Calculated properties

Q: What does PET-MAD-S 1.6 (machine-learned potential) give for tetragonal Cs2SnGeI6 (P4/mmm)?
A: The formation energy is -1.13 eV per atom.

Task: estimate the DFT-PBEsol result for orthorhombic Ta2O5 (Pmm2).
Answer: formation energy -2.85 eV per atom
When Ta2O5 (phase not stated) is measured, the formation enthalpy is -2090 kJ/mol (298 K).

Q: What does MACE-MPA-0+D3(BJ) (machine-learned potential) give for cubic SrHfO3 (Pm-3m)?
A: The formation energy is -3.61 eV per atom.
Experimentally, SrHfO3 (Pnma) has a formation enthalpy of -426.26 kcal/mol (298 K).

Task: estimate the LAK result for orthorhombic LiBF4 (Cmcm) (remark: doubtful: it includes the strain energy of another functional's geometry).
Answer: formation energy -3.16 eV per atom
Experimentally, LiBF4 (P3121) has a formation enthalpy of -1843 kJ/mol (298.15 K, National Bureau of Standards critical evaluation of thermochemical measurements).

Q: What does SevenNet-l3i5 (machine-learned potential) give for Ga3B3N5P (P3m1) (remark: doubtful: it includes the strain energy of another functional's geometry)?
A: The formation energy is -0.34 eV per atom.

Task: estimate the DFT (LDA) result for trigonal PbMgSe2 (P3m1).
Answer: formation energy -0.66 eV per atom

Task: estimate the revTPSS result for tetragonal Fe2Co2Ni (I4mm) (remark: doubtful: it includes the strain energy of another functional's geometry).
Answer: formation energy 0.04 eV per atom

Q: What does DFT (LDA) give for orthorhombic Y2BAlN4 (Pmm2)?
A: The formation energy is -1.17 eV per atom.

Task: estimate the DFT (LDA) result for PdP2 (C2/c) (remark: doubtful: it includes the strain energy of another functional's geometry).
Answer: formation energy -0.49 eV per atom

Task: estimate the SevenNet-l3i5 (machine-learned potential) result for hexagonal InGaBiCl (P63mc) (remark: doubtful: it includes the strain energy of another functional's geometry).
Answer: formation energy -0.19 eV per atom

Q: What does MACE-MPA-0 (machine-learned potential) give for GeTaCSn (P3m1) (remark: doubtful: it includes the strain energy of another functional's geometry)?
A: The formation energy is 0.55 eV per atom.

Q: What does MACE-MPA-0 (machine-learned potential) give for Ni4GeSi3 (Pm)?
A: The formation energy is -0.46 eV per atom.